formula; symmetry; case; method; remark; result; experimental value
magnesium oxide; Ibam; arsenic-on-oxygen substitution (site 2 of 3), 1 out of 24; LDA; -; "computed largest spacing between adjacent energy levels near the Fermi level 1.306 eV; computed ε(lowest unoccupied) − ε(highest occupied) 0.280 eV"; undoped MgO (rock-salt, Fm-3m): band gap = 7.8 eV (approximate)
wurtzite indium arsenide; P63mc; sodium-on-indium substitution, 1 out of 18; HSE12; -; "computed largest spacing between adjacent energy levels near the Fermi level 0.270 eV; maximum spin magnetic moment on a single atom 0.190 Bohr magnetons"; InAs (wurtzite, P63mc): band gap = 0.44 eV (nanostructure, 300 K, polarized photocurrent spectroscopy)
LuIn17As18; R3m; -; HSE06; -; "computed largest spacing between adjacent energy levels near the Fermi level 0.619 eV; computed ε(lowest unoccupied) − ε(highest occupied) 0.619 eV"; -
CsMg4As3; P4/mmm; neutral vacancy on the arsenic sublattice (8-fold site), cell size N_atoms = 32; HSE06; doubtful; "computed largest spacing between adjacent energy levels near the Fermi level 0.594 eV; net spin magnetization integrated over the cell 1 Bohr magnetons"; -
Cs4Cu2SbBi; Amm2; Zn substituting for Cu, 12.5% Zn; HSE06; -; "computed largest spacing between adjacent energy levels near the Fermi level 0.850 eV; computed ε(lowest unoccupied) − ε(highest occupied) 0.318 eV; net spin magnetization integrated over the cell 1 Bohr magnetons; maximum spin magnetic moment on a single atom 0.082 Bohr magnetons"; -
Ga2Al4AsSb5; Pmm2; -; HSE06; -; "computed largest spacing between adjacent energy levels near the Fermi level 1.261 eV; computed ε(lowest unoccupied) − ε(highest occupied) 1.261 eV"; -
Ga7P2As5; I-4m2; neutral vacancy on the arsenic sublattice (site 2 of 3), cell size N_atoms = 28; HSE06; doubtful: a missing or small moment may come from starting with too little spin, or none; "computed largest spacing between adjacent energy levels near the Fermi level 0.339 eV; computed ε(lowest unoccupied) − ε(highest occupied) 0.000 eV; net spin magnetization integrated over the cell 0.000 Bohr magnetons; maximum spin magnetic moment on a single atom 0.000 Bohr magnetons"; -
Y3RuI3; P21/m; -; B3LYP; doubtful; "computed largest spacing between adjacent energy levels near the Fermi level 0.651 eV; computed ε(lowest unoccupied) − ε(highest occupied) 0.651 eV"; -
Nb8FeCo7Si8; P-4m2; far configuration; r²SCAN; -; "computed largest spacing between adjacent energy levels near the Fermi level 0.379 eV; computed ε(lowest unoccupied) − ε(highest occupied) 0.000 eV"; -
Cd4Sn5GeO16; P-1; -; PBEsol+D3(BJ); -; "computed largest spacing between adjacent energy levels near the Fermi level 1.001 eV; computed ε(lowest unoccupied) − ε(highest occupied) 1.001 eV"; -
InGa3Al2As6; C2; Zn substituting for Ga (site 1 of 2), 1 in 12; HSE06; -; "computed largest spacing between adjacent energy levels near the Fermi level 1.514 eV; computed ε(lowest unoccupied) − ε(highest occupied) 0.000 eV"; -
US2O9; P-1; neutral vacancy on the oxygen sublattice (site 4 of 9), cell size N_atoms = 24; HSE06; -; "computed largest spacing between adjacent energy levels near the Fermi level 4.378 eV; computed ε(lowest unoccupied) − ε(highest occupied) 4.378 eV"; -
Ga5Al3P5As3; Pm; -; HSE06; -; "computed largest spacing between adjacent energy levels near the Fermi level 1.169 eV; computed ε(lowest unoccupied) − ε(highest occupied) 1.169 eV"; -
Au3VSe4; P-43m; -; HSE06; -; "computed largest spacing between adjacent energy levels near the Fermi level 1.358 eV; computed ε(lowest unoccupied) − ε(highest occupied) 1.358 eV"; -
IrAsTe; P213; selenium-on-arsenic substitution, 1 out of 8; rSCAN; -; "computed largest spacing between adjacent energy levels near the Fermi level 0.824 eV; computed ε(lowest unoccupied) − ε(highest occupied) 0.000 eV"; -
K5CuSb2; R-3m; zinc-on-copper substitution, 1 out of 4; r²SCAN; -; "computed largest spacing between adjacent energy levels near the Fermi level 1.115 eV; computed ε(lowest unoccupied) − ε(highest occupied) 0.000 eV"; -
CdHg3Zn2S6; P3m1; -; HSE06; -; "computed largest spacing between adjacent energy levels near the Fermi level 1.256 eV; computed ε(lowest unoccupied) − ε(highest occupied) 1.256 eV"; -
V2Si2O7; Fd-3m; Cl substituting for O (next to 2 Si), 1 in 28; HSE06; -; "computed largest spacing between adjacent energy levels near the Fermi level 1.652 eV; computed ε(lowest unoccupied) − ε(highest occupied) 0.237 eV; net spin magnetization integrated over the cell 17 Bohr magnetons; maximum spin magnetic moment on a single atom 2.010 Bohr magnetons"; -
In5Ga2AlN8; P3m1; -; AK13; -; "computed largest spacing between adjacent energy levels near the Fermi level 0.912 eV; computed ε(lowest unoccupied) − ε(highest occupied) 0.912 eV"; -
CaZn7O8; P3m1; -; HSE06; -; "computed largest spacing between adjacent energy levels near the Fermi level 2.633 eV; computed ε(lowest unoccupied) − ε(highest occupied) 2.633 eV"; -
CuZrBr6; C2; neutral vacancy on the bromine sublattice (next to 1 Cu), cell size N_atoms = 32; HSE06+D3(BJ); -; "computed largest spacing between adjacent energy levels near the Fermi level 1.580 eV; net spin magnetization integrated over the cell 3 Bohr magnetons; maximum spin magnetic moment on a single atom 0.544 Bohr magnetons"; -
NaScIn2Cl6; R3; neutral antisite scandium on the indium sublattice (site 1 of 2), cell size N_atoms = 30; HSE06; -; "computed largest spacing between adjacent energy levels near the Fermi level 1.664 eV; computed ε(lowest unoccupied) − ε(highest occupied) 0.065 eV"; -
InAl3N4; Cmmm; Sc substituting for In, 1 in 4; B3PW91; -; "computed largest spacing between adjacent energy levels near the Fermi level 4.846 eV; computed ε(lowest unoccupied) − ε(highest occupied) 4.846 eV"; -
arsenic selenide; C2/m; -; HSE06; -; "computed largest spacing between adjacent energy levels near the Fermi level 1.136 eV; computed ε(lowest unoccupied) − ε(highest occupied) 1.136 eV"; As2Se3 (amorphous): optical gap = 1.76 eV (300 K, liquid quenched)
BSi2P; I-42d; zinc-on-boron substitution, 1 out of 10; HSE06; -; "computed largest spacing between adjacent energy levels near the Fermi level 0.642 eV; computed ε(lowest unoccupied) − ε(highest occupied) 0.000 eV"; -
PdFeCl4; I-4; neutral vacancy on the chlorine sublattice, cell size N_atoms = 24; HSE06; doubtful: the result may owe much to the strain of another method's geometry; "computed largest spacing between adjacent energy levels near the Fermi level 0.984 eV; computed ε(lowest unoccupied) − ε(highest occupied) 0.984 eV"; -
ScAg11O18; P1; -; r²SCAN; -; "computed largest spacing between adjacent energy levels near the Fermi level 0.568 eV; computed ε(lowest unoccupied) − ε(highest occupied) 0.568 eV"; -
Rb2MgMnF6; Fm-3m; In substituting for Mg, 1 in 4; r2SCAN+rVV10; doubtful: the run may have ended in a false, metastable or unconverged electronic or spin state; "computed largest spacing between adjacent energy levels near the Fermi level 1.665 eV; computed ε(lowest unoccupied) − ε(highest occupied) 0.085 eV"; -
wurtzite-derived Mg2PN3; -; gold-on-phosphorus substitution, 1 out of 6; DD-RSH-CAM; -; "computed largest spacing between adjacent energy levels near the Fermi level 2.417 eV; computed ε(lowest unoccupied) − ε(highest occupied) 2.152 eV; net spin magnetization integrated over the cell 2 Bohr magnetons; maximum spin magnetic moment on a single atom 0.399 Bohr magnetons"; undoped Mg2PN3 (Cmc21): band gap = 5.0 eV (powder, diffuse reflectance)
2H-molybdenum diselenide; -; vanadium-on-molybdenum substitution, x_V = 12.5%; HSE06+D3(BJ); doubtful; "computed largest spacing between adjacent energy levels near the Fermi level 0.792 eV; net spin magnetization integrated over the cell 0.500 Bohr magnetons; maximum spin magnetic moment on a single atom 0.755 Bohr magnetons"; undoped MoSe2 (2H, P63/mmc): band gap = 1.09 eV
YCd2BiO6; R3; -; HSE06; doubtful; computed largest spacing between adjacent energy levels near the Fermi level 2.581 eV; -
RaIn2P2; P63/mmc; -; MGGAC; -; "computed largest spacing between adjacent energy levels near the Fermi level 0.900 eV; computed ε(lowest unoccupied) − ε(highest occupied) 0.900 eV"; -